CaZn2AsBi in P3m1 by optB88-vdW → DOS within ~0.4 eV of EF 0.086 states/eV per atom
lithium iron nitride (Li3FeN2) in C2/c, Cu_{Li} (next to 2 Fe, 4 Li and 4 N), sublattice concentration 1/12 by GGA-PBE → substitutional energy 1.95 eV
(1 1 0) anatase titania surface, 5.3 Å thick layer by GGA-PBEsol → VBM depth below vacuum 7.26 eV [experiment: TiO2 (anatase, I41/amd): ionisation energy 7.3 eV (valence band maximum relative to vacuum)]
(0 0 1) Au2Pd surface in I4/mmm, 12.1 Å thick layer by GGA-PBE → vacuum work function 5.15 eV
La2Si3N4O3 in P-421m, (100) surface, 3.9 Å film by GGA-PBEsol → VBM depth below vacuum 4.54 eV
L11 NiCu in R-3m by r²SCAN → atomic volume 10.8 Å3/atom
zirconium(IV) sulfide (ZrS2) in P21/c, (0 0 1) facet, 6.2 Å thick layer by HSE06@PBE → VBM depth below vacuum 6.99 eV [experiment: ZrS2 (P-3m1): ionisation energy 6.9 eV (single crystal, (001) face, photoemission threshold)]
H4PF in P63mc, Se substituting for F, 1 in 6 by GGA-PBEsol (remark: doubtful) → unit-cell parameter a 5.906 angstrom, c-axis lattice parameter 9.459 angstrom
indium(III) antimonide (InSb), slab cut parallel to the (110) plane, approximately 12 Å thick, with P on the outermost Sb sites by GGA-PBEsol → E_vac − E_CBM 4.43 eV
Ti4CN in C2/m by GGA-PBE → minimum interatomic distance 2.067 angstrom
AgRu in R-3m by PET-OMAD-S (machine-learned potential) → atomic volume 14.8 Å3/atom
(1 0 0) CoAgSrAs2 surface in P4/nmm, 4.4 Å thick layer by vdW-DF-C09 → vacuum work function 3.04 eV
AgYGe in P31m, Si_{Ge} (next to 3 Ag and 6 Y), sublattice concentration 1/9 by GGA-PBE → DOS within ~0.4 eV of EF 0.185 states/eV per atom
ordered Si0.5Ge0.5 in P3m1, P_{Si} (site 4 of 6), sublattice concentration 1/18 by GGA-PBEsol → unit-cell parameter a 3.916 angstrom, c-axis lattice parameter 19.33 angstrom, mean dopant-site bond length (CN = 4) 2.388 angstrom, relative variation of the volume per atom -0.120 %
CaKCO3F, slab cut parallel to the (11-20) plane, approximately 8 Å thick, with Se on the outermost O sites by PBE+D4 → VBM depth below vacuum 5.05 eV
GeBi2Te4 in R-3m, neutral V_{Te} (3-fold site), 28-atom supercell by HSE06@PBE → calculated widest gap in the density of states around EF 0.648 eV, calculated HOMO-LUMO gap 0.648 eV [experiment: undoped GeBi2Te4 (R-3m): band gap 0.2 eV]